Calculated properties

At the DFT (PBEsol) level, Ag8S (Immm, No. 71) shows a lattice constant a of 5.885 Å, a lattice parameter b of 7.243 Å, a cell parameter along the c axis of 7.779 Å, a crystallographic density Dx of 8.965 g/cm^3 and a ⟨dNN⟩ of 2.514 Å. According to DFT (PBEsol), Sn2NiPtHf2 (R3m, No. 160) has a lattice constant a of 4.368 Å, a cell parameter along the c axis of 21.39 Å, a crystallographic density Dx of 11.95 g/cm^3, a ⟨dNN⟩ of 2.631 Å, a shortest Pt–neighbor distance in the first coordination shell of 2.692 Å and a longest Pt–neighbour distance in the first coordination sphere of 2.744 Å. At the DFT (PBEsol) level, NiTiSi2 (P4/mmm, No. 123) (uniaxially strained by +0.8% along [001]) shows a lattice constant a of 3.767 Å, a cell parameter along the c axis of 3.529 Å, a crystallographic density Dx of 5.395 g/cm^3, a ⟨dNN⟩ of 2.581 Å, a shortest Ni–neighbor distance in the first coordination shell of 2.581 Å and a longest Ni–neighbour distance in the first coordination sphere of 2.664 Å. At the DFT (PBEsol) level, SnHfS2Se2 (C2, No. 5) shows a lattice constant a of 8.116 Å, a lattice parameter b of 10.58 Å, a cell parameter along the c axis of 5.709 Å, a crystallographic density Dx of 4.938 g/cm^3, a ⟨dNN⟩ of 2.435 Å and a lattice angle β of the conventional cell of 134.6 degrees. According to DFT (PBEsol), ordered Ge0.75Si0.25 (P-4m2, No. 115) has a lattice constant a of 3.965 Å, a cell parameter along the c axis of 5.594 Å, a crystallographic density Dx of 4.645 g/cm^3 and a ⟨dNN⟩ of 2.417 Å. At the DFT (PBEsol) level, OsNbLi2S6 (R-3, No. 148) shows a lattice constant a of 6.111 Å, a cell parameter along the c axis of 15.85 Å, a crystallographic density Dx of 4.755 g/cm^3, a ⟨dNN⟩ of 2.360 Å, a shortest Nb–neighbor distance in the first coordination shell of 2.419 Å and a longest Nb–neighbour distance in the first coordination sphere of 2.419 Å. According to PBE+U, Hf2Cu2MnF14 (P1, No. 1) has a lattice constant a of 5.458 Å, a lattice parameter b of 5.532 Å and a cell parameter along the c axis of 9.171 Å. According to DFT (PBEsol), Ti3TaSi4 (Pmmm, No. 47) has a lattice constant a of 3.554 Å, a lattice parameter b of 4.316 Å, a cell parameter along the c axis of 7.551 Å, a crystallographic density Dx of 6.262 g/cm^3, a ⟨dNN⟩ of 2.585 Å and a shortest Ti–neighbor distance in the first coordination shell of 2.566 Å. Experimentally, Co4N (Pm-3m) has a = 3.738 Å. According to DFT (PBEsol), antiperovskite Co4N has a lattice constant a of 3.669 Å, a crystallographic density Dx of 8.394 g/cm^3, a ⟨dNN⟩ of 1.987 Å, a shortest N–neighbor distance in the first coordination shell of 1.835 Å and a longest N–neighbour distance in the first coordination sphere of 1.835 Å. At the DFT (PBEsol) level, ordered Ba0.5Sr0.5HfO3 (P4/mmm, No. 123) (uniaxially strained by +2.4% along [110]) shows a lattice constant a of 5.881 Å, a cell parameter along the c axis of 4.113 Å, a crystallographic density Dx of 7.916 g/cm^3, a ⟨dNN⟩ of 2.217 Å, a shortest Sr–neighbor distance in the first coordination shell of 2.768 Å and a longest Sr–neighbour distance in the first coordination sphere of 3.062 Å. Experimentally, Sb8Te9 (R-3m) has a = 4.274, c = 102.69 Å (293 K, diffraction). At the PBE+D3(BJ) level, Sb8Te9 (R-3m, No. 166) shows a lattice constant a of 4.285 Å, a cell parameter along the c axis of 99.98 Å, a crystallographic density Dx of 6.650 g/cm^3 and a ⟨dNN⟩ of 3.021 Å. At the DFT (PBEsol) level, NiTi2HfSi4 (Pm, No. 6) shows a lattice constant a of 4.960 Å, a lattice parameter b of 3.815 Å, a cell parameter along the c axis of 6.218 Å, a crystallographic density Dx of 6.407 g/cm^3, a ⟨dNN⟩ of 2.450 Å and a lattice angle β of the conventional cell of 101.2 degrees. At the r2SCAN meta-GGA level, Al2Ga4N3As3 (P3m1, No. 156) shows a lattice constant a of 3.598 Å, a cell parameter along the c axis of 17.51 Å, a crystallographic density Dx of 5.070 g/cm^3, a ⟨dNN⟩ of 2.096 Å, a shortest Ga–neighbor distance in the first coordination shell of 1.936 Å and a longest Ga–neighbour distance in the first coordination sphere of 2.414 Å. According to DFT (PBEsol), NbZrN2 (P4/mmm, No. 123) (uniaxially strained by -1% along [001]) has a lattice constant a of 3.162 Å, a cell parameter along the c axis of 4.425 Å, a crystallographic density Dx of 7.963 g/cm^3, a ⟨dNN⟩ of 2.213 Å, a shortest Zr–neighbor distance in the first coordination shell of 2.213 Å and a longest Zr–neighbour distance in the first coordination sphere of 2.236 Å. Experimentally, unstrained TiAl (γ, P4/mmm) has a density of 3.7 g/cm³. At the DFT (PBE) level, TiAl (P-6m2) (+1.6% biaxial strain in the (11-20) plane) shows a lattice constant a of 2.901 Å, a cell parameter along the c axis of 4.719 Å, a crystallographic density Dx of 3.680 g/cm^3, a ⟨dNN⟩ of 2.824 Å, a shortest Ti–neighbor distance in the first coordination shell of 2.824 Å and a longest Ti–neighbour distance in the first coordination sphere of 2.901 Å. Experimentally, Te (P3121) has a = 4.457, c = 5.926 Å (α (γSe type), 298 K) and a density of 6.25 g/cm³ (metallic, 293 K). According to PBE+D3(BJ), t-Te has a lattice constant a of 4.313 Å, a cell parameter along the c axis of 5.968 Å, a crystallographic density Dx of 6.610 g/cm^3, a ⟨dNN⟩ of 2.917 Å, a shortest Te–neighbor distance in the first coordination shell of 2.917 Å and a longest Te–neighbour distance in the first coordination sphere of 2.917 Å. When Ca2N (R-3m) at ambient pressure is measured, a = 3.627, c = 18.972 Å (298 K, diffraction). According to DFT (PBE), Ca2N (R-3m) (at 4.5 GPa) has a lattice constant a of 3.514 Å, a cell parameter along the c axis of 18.18 Å, a crystallographic density Dx of 2.412 g/cm^3, a ⟨dNN⟩ of 2.384 Å, a shortest Ca–neighbor distance in the first coordination shell of 2.384 Å and a longest Ca–neighbour distance in the first coordination sphere of 2.384 Å. According to DFT (PBEsol), Rh2NiAgAl12 (I4/mmm) (at 6 GPa) has a lattice constant a of 3.931 Å, a cell parameter along the c axis of 29.58 Å, a crystallographic density Dx of 5.056 g/cm^3, a ⟨dNN⟩ of 2.634 Å, a shortest Ag–neighbor distance in the first coordination shell of 2.627 Å and a longest Ag–neighbour distance in the first coordination sphere of 2.780 Å. At the DFT (PBEsol) level, ordered PbS0.2Te0.8 (I4/mmm, No. 139) shows a lattice constant a of 4.495 Å, a cell parameter along the c axis of 31.66 Å, a crystallographic density Dx of 8.194 g/cm^3, a ⟨dNN⟩ of 3.101 Å, a shortest Te–neighbor distance in the first coordination shell of 3.161 Å and a longest Te–neighbour distance in the first coordination sphere of 3.302 Å. At the DFT (PBE) level, Ta4NbC5 (R-3m) shows a lattice constant a of 3.168 Å, a cell parameter along the c axis of 38.79 Å, a crystallographic density Dx of 12.96 g/cm^3, a ⟨dNN⟩ of 2.236 Å, a shortest C–neighbor distance in the first coordination shell of 2.228 Å and a longest C–neighbour distance in the first coordination sphere of 2.249 Å. At the r2SCAN meta-GGA level, NbTaO5 (P2/m, No. 10) (-2.4% (001) biaxial strain) shows a lattice constant a of 5.445 Å, a lattice parameter b of 3.472 Å, a cell parameter along the c axis of 12.27 Å, a crystallographic density Dx of 5.068 g/cm^3, a ⟨dNN⟩ of 1.855 Å and a shortest O–neighbor distance in the first coordination shell of 1.805 Å. At the DFT (PBE) level, ZrMnAuIn (P4mm) (+3% biaxial strain in the (110) plane) shows a lattice constant a of 3.478 Å, a cell parameter along the c axis of 6.607 Å, a crystallographic density Dx of 9.525 g/cm^3, a ⟨dNN⟩ of 2.865 Å, a shortest In–neighbor distance in the first coordination shell of 2.926 Å and a longest In–neighbour distance in the first coordination sphere of 3.478 Å. According to DFT (PBEsol), MoNb2TiC2 (Cm, No. 8) has a lattice constant a of 11.05 Å, a lattice parameter b of 3.064 Å, a cell parameter along the c axis of 5.275 Å, a crystallographic density Dx of 7.476 g/cm^3, a ⟨dNN⟩ of 2.134 Å and a lattice angle β of the conventional cell of 118.4 degrees. According to PBE+D3(BJ), Be3CS (P3m1, No. 156) (-1.2% (0001) biaxial strain) has a lattice constant a of 3.085 Å, a cell parameter along the c axis of 5.988 Å, a crystallographic density Dx of 2.392 g/cm^3, a ⟨dNN⟩ of 1.888 Å, a shortest Be–neighbor distance in the first coordination shell of 1.844 Å and a longest Be–neighbour distance in the first coordination sphere of 2.363 Å.